Calculated properties

Q: What does GGA-PBE give for Cr4Tl13Si4 (Imm2)?
A: The atomic volume is 24.9 A^3/atom.

Experimentally, Sn (I41/amd) has a volume of 27.06 Å³/atom (298 K, diffraction).
Q: What does LDA give for Sn (Imma, orthorhombic)?
A: The atomic volume is 26.0 A^3/atom.

Q: What does PBE+U give for Fe2BiSb2O7 (P21)?
A: The atomic volume is 13.9 A^3/atom.

Q: What does r²SCAN give for Pb2TiSnO6 (P4/mmm, tetragonal)?
A: The atomic volume is 12.9 A^3/atom.

Task: estimate the GGA-PBEsol result for Li2NiAlO4 (C2/m) (-0.75% biaxial strain in the (001) plane).
Answer: atomic volume 8.1 A^3/atom

Q: What does SevenNet-0 (machine-learned potential) give for ordered Hf0.5Ti0.5O2 (P-4m2, tetragonal) (P = 5 GPa)?
A: The atomic volume is 10.3 A^3/atom.

Q: What does GGA-PBE give for CaCdO2 (P4/mmm, tetragonal)?
A: The atomic volume is 15.0 A^3/atom.

Task: estimate the GGA-PBEsol result for NiPtAg2Cu4 (P4/mmm, tetragonal) (+1.2% (001) biaxial strain).
Answer: atomic volume 13.1 A^3/atom

Q: What does GFN1-xTB (tight binding) give for Ga2Al2SbAs3 (Fmm2, orthorhombic) (P = 3 GPa)?
A: The atomic volume is 22.8 A^3/atom.

Q: What does GGA-PBE give for NaSrLaTeO6 (F-43m, cubic)?
A: The atomic volume is 13.6 A^3/atom.

Q: What does r²SCAN give for CSi3 (P3m1, trigonal)?
A: The atomic volume is 14.8 A^3/atom.

Q: What does PET-OMat-S (machine-learned potential) give for Al2In2BiAs2Sb (Pmm2, orthorhombic) (under uniaxial strain of -2% in the [010] direction)?
A: The atomic volume is 30.2 A^3/atom.